When orthoferrite TbFeO<sub>3</sub> is calculated with r2SCAN0, the a-axis length is 5.568 Å, the lattice parameter b is 7.592 Å and the c lattice constant is 5.275 Å. When it is measured, a = 5.602, b = 7.635, c = 5.326 Å (diffraction, on the paper's own axes). When trigonal Li<sub>2</sub>ZrF<sub>6</sub> is calculated with RPBE, the highest zone-center phonon frequency with LO-TO splitting is 576 1/cm. We ran B3LYP on GdPt (Pnma) and found that its local spin moment on Gd is 7.04 μ_B. When hexagonal LaBr<sub>3</sub> (on the r2SCAN+rVV10 structure) is calculated with B3LYP, the calculated band gap is 5.04 eV. In the lab, it shows an optical gap of 5.4 eV (10 K, synchrotron luminescence excitation spectra).